{"compound": "rhenium carbide Re2C", "space_group": "P63/mmc, #194", "method": "rVV10", "polycrystalline shear modulus G [GPa]": 253, "isotropic Young's modulus [GPa]": 622, "isotropic Poisson ratio ν": 0.227, "C11 [GPa]": 690, "C12 [GPa]": 207, "C13 [GPa]": 188}
{"compound": "rutile-type nickel fluoride", "method": "GGA-PBEsol", "polycrystalline shear modulus G [GPa]": 42.1, "isotropic Young's modulus [GPa]": 114, "isotropic Poisson ratio ν": 0.349, "C11 [GPa]": 147, "C12 [GPa]": 115, "C13 [GPa]": 99.0, "measured": "shear modulus = 45.9 GPa (rutile, 300 K, Hill average from single-crystal elastic constants, ultrasonic pulse), Poisson's ratio = 0.331 (rutile, 300 K, Hill average from single-crystal elastic constants, ultrasonic pulse), C11 = 145 GPa (300 K, ultrasonic pulse superposition), C12 = 110.4 GPa (300 K, ultrasonic pulse superposition), C13 = 90.9 GPa (300 K, ultrasonic pulse superposition)"}
{"compound": "palladium (Pd)", "method": "r²SCAN", "bulk modulus B [GPa]": 182, "measured": "bulk modulus = 180 GPa (fcc)"}
{"compound": "monoclinic thallium gallium diselenide", "method": "GGA-PBE", "remark": "it relaxed far from the starting structure", "heat of formation [eV per atom]": -0.58}